Simulation summary

Within DFT (r2SCAN), Ba4SiGeS4Se4 (Pm) (+1.5% uniaxial strain along [010], other dimensions held) (remark: without LO-TO splitting) is found to have a highest zone-center phonon of 514 cm-1.

Within DFT (PBEsol), tetragonal Al₅PSb₄ (I4̄, No. 82) ((001) biaxial strain, ε = -2.4%) is found to have a volume of 26.6 Å³/atom.

Measurements on unstrained V3Pt (Pm-3n) find a volume of 13.95 Å³/atom (diffraction). Within MS-PBEl, Cr3Si-type V₃Pt ((001) biaxial strain, ε = +1.6%) is found to have a volume of 13.9 Å³/atom.

Within hybrid DFT (HSE06), tetragonal Mg₃Ru₂Ag (P4/mmm, No. 123) is found to have a formation energy of -0.03 eV/atom.

orthorhombic WMoRh₂ (Cmmm, No. 65) was studied in DFT (PBEsol), where its volume equals 14.4 Å³/atom.

Within TASK, cubic InB₃N₄ (P4̄3m, No. 215) (P = 12 GPa) is found to have a calculated band gap of 4.54 eV.

Within DFT (r2SCAN), rhombohedral FeCN₂ (R3̄m, No. 166) is found to have a largest spin moment on one atom of 3.495 μB.

cubic Co₂LiSn (Fm3̄m, No. 225) was studied in DFT (r2SCAN) (remark: without LO-TO splitting), where its highest zone-center phonon equals 432 cm-1.

Within HISS, tetragonal ZnGa₂SnN₄ (I4̄, No. 82) is found to have a calculated smallest direct gap of 2.726 eV.

Within DFT (r2SCAN), tetragonal Ba₂HFI₂ (P4̄m2, No. 115) ([110] axis strained by +1.6%, remaining dimensions unchanged) is found to have a static dielectric constant of 9.7.

V2IrC (R3m) was studied in PET-OMat-S (machine-learned potential), where its volume equals 11.6 Å³/atom.

Within optB86b-vdW, trigonal ZrMo₂SiC₄ (P3m1, No. 156) is found to have a density of states within about 0.2 eV of the Fermi level of 0.344 states/eV per atom.

cubic Y₃AlO (Pm3̄m, No. 221) was studied in DFT (LDA), where its volume equals 19.7 Å³/atom.

orthorhombic InAl₂NAs₂ (Imm2, No. 44) ((100) biaxial strain, ε = -2.25%) was studied in hybrid DFT (HSE06), where its longest distance from N to its first shell of neighbours equals 1.849 Å and its strain normal to the (100) plane equals 1.614 %.

Within DFT (PBEsol), In4BAs5 (I-4) is found to have a lowest optical phonon at the zone centre (negative if imaginary) of 63.60 cm⁻¹.

Within HLE16, tetragonal AuAsO₄ (I4̄, No. 82) is found to have a hole mass (harmonic mean over directions) of 3.902 m_e.

RbMgInCl6 (P312) was studied in r²SCAN+rVV10, where its volume equals 29.4 Å³/atom.

trigonal NaLiGeF₆ (P312, No. 149) was studied in DFT (r2SCAN), where its electron effective mass equals 0.70 m_e.

Sn2Bi2Te5 (Cm) was studied in PET-OMat-S (machine-learned potential), where its bulk modulus equals 25 GPa.

Within PET-OMAD-S (machine-learned potential), orthorhombic In₂Al₂NSb₃ (Amm2, No. 38) is found to have a volume of 27.1 Å³/atom.

tetragonal Pb₂BiNbO₆ (P4/mmm, No. 123) was studied in MACE-MPA-0 (machine-learned potential), where its volume equals 15.7 Å³/atom.

tetragonal HfPtO₄ (I4₁md, No. 109) (in the unit cell of GePtO₄) was studied in SevenNet-l3i5+D3(BJ) (machine-learned potential), where its lowest optical phonon at the zone centre (negative if imaginary) equals -178.3 cm⁻¹.

Mn6N (P-31m) (-0.8% biaxial strain in the (0001) plane) was studied in DFT (r2SCAN), where its lattice constant a equals 4.381 Å, its lattice constant c equals 4.091 Å, its density equals 8.392 g/cm³, its mean distance to the nearest neighbour equals 1.851 Å, its shortest distance from N to its first shell of neighbours equals 1.851 Å and its longest distance from N to its first shell of neighbours equals 1.851 Å.

Within PET-OMat-S (machine-learned potential), rhombohedral LuInSe₂ (R3̄m, No. 166) is found to have a bulk modulus of 39 GPa.